Simulation summary

| compound | symmetry | case | observed | method | remark | result |
|---|---|---|---|---|---|---|
| RhPS | P2_13, no. 198 | - | - | DSH | - | theoretical Eg^dir 2.319 eV |
| Zn3CdS3Se | R3m, no. 160 | constrained to the MgZn3S3Se lattice | - | DFT-HSE06 | - | theoretical Eg^dir 2.464 eV |
| AgTlS | P-6m2, no. 187 | - | - | DFT-HSE06 | - | theoretical Eg^dir 0.855 eV |
| Al5Sb3Se3 | Pmm2 | - | - | PBE0 | - | theoretical Eg^dir 2.101 eV |
| Tl2KRbBrCl3 | Pm, no. 6 | - | - | DFT-HSE06 | - | theoretical Eg^dir 4.481 eV |
| CdTlSbCl6 | P312, no. 149 | - | - | DFT (LDA) | - | theoretical Eg^dir 2.911 eV |
| HfGeO4 | C222_1, no. 20 | - | - | B3LYP | - | theoretical Eg^dir 6.438 eV |
| SrZrSi2O7 | C2 | +1% biaxial strain in the (001) plane | - | HSEsol | - | theoretical Eg^dir 6.357 eV |
| HgMgTe2 | P-4m2, no. 115 | +1% (001) biaxial strain, out-of-plane dimension fixed | - | B3LYP+SOC | - | theoretical Eg^dir 1.160 eV; E(ε) − E(0) 1.683 meV per atom; avg. in-plane stress (+ = tension) 0.725 GPa |
| GaInAg2SeTe3 | P1, no. 1 | under 6 GPa pressure | - | r2SCAN+D3(BJ) | - | theoretical Eg^dir 0.971 eV |
| CdHgTe2 | I-42d | - | - | revTPSS | doubtful: the gap is so narrow that the bands may be crossed or inverted | theoretical Eg^dir 0.112 eV |
| HgPb3Se2Te2 | R-3m, no. 166 | - | - | BEEF-vdW | - | theoretical Eg^dir 0.738 eV |
| Al2GaN3 | Immm, no. 71 | under 6 GPa pressure | Al2GaN3 (alloy, P63mc): band gap = 4.87 eV (film, optical transmittance and reflectance) | DFT (LDA) | - | theoretical Eg^dir 2.986 eV |
| tetragonal PbTiO3 | P4mm | - | - | evGW0@r2SCAN | - | theoretical Eg^dir 4.030 eV |
| AlFe4VSi2 | R-3m, no. 166 | -0.75% isotropic strain within the (10-10) plane | - | DFT-HSE06 | - | theoretical Eg^dir 1.710 eV; E(ε) − E(0) 2.306 meV per atom; avg. in-plane stress (+ = tension) -4.689 GPa |
| Zn3Sr2BaO6 | C2, no. 5 | under 6 GPa pressure | - | DFT-PBEsol | - | theoretical Eg^dir 2.508 eV |
| Al2GaP3 | Imm2, no. 44 | -1% axial strain in the [100] direction | - | B3LYP | - | theoretical Eg^dir 3.212 eV |
| AlCsS2 | C2/c, no. 15 | +2.4% axial strain in the [010] direction | - | sX-LDA | - | theoretical Eg^dir 3.792 eV |
| Mo3S3Se2Te | Cm | -0.75% biaxial strain in the (001) plane | - | SCAN0 | - | theoretical Eg^dir 2.756 eV |
| PbNa2K2O4 | C2/m, no. 12 | - | - | ωB97X | - | theoretical Eg^dir 6.961 eV |
| Al3InAs2Sb2 | R3m, no. 160 | - | - | HISS | - | theoretical Eg^dir 1.506 eV |
| rocksalt ScN | Fm-3m, no. 225 | +1.5% axial strain in the [111] direction | unstrained ScN (rock-salt, Fm-3m): smallest direct gap = 2.1 eV | DFT-r2SCAN | - | theoretical Eg^dir 1.254 eV |
| AuCs5O2Te | P4/mmm, no. 123 | - | - | WC | - | theoretical Eg^dir 1.105 eV |
| NiRuBaO6 | P312, no. 149 | - | - | SCAN+rVV10 | - | theoretical Eg^dir 0.479 eV |
| B-type Sc2O3 | C2/m | - | Sc2O3 (Ia-3): band gap = 6.0 eV (approximate) | DFT-PBEsol | - | theoretical Eg^dir 3.797 eV |
| HfLi2N2 | P-3m1, no. 164 | - | - | DFT-HSE06 | - | theoretical Eg^dir 3.917 eV |
| ScYLa2O6 | P-6m2, no. 187 | - | - | revPBE0+SOC | - | theoretical Eg^dir 3.828 eV |
| PtCs2Cl2Br2 | Pmm2, no. 25 | -2% isotropic strain within the (001) plane | - | HISS | - | theoretical Eg^dir 4.105 eV; E(ε) − E(0) 2.348 meV per atom; avg. in-plane stress (+ = tension) -0.485 GPa |
| ZrMoS4 | Pm | - | - | HISS+SOC | doubtful | theoretical Eg^dir 0.336 eV |
| Hf2N2Se | P6_3/mmc, no. 194 | - | - | DFT-PBEsol | - | theoretical Eg^dir 1.770 eV |
| beta-Ga2O3 | - | - | smallest direct gap = 4.9 eV (β, ARPES) | GW (G₀W₀@PBE) | - | theoretical Eg^dir 4.109 eV |
| Ta2ScLaO8 | C2, no. 5 | - | - | DFT-r2SCAN | - | theoretical Eg^dir 4.277 eV |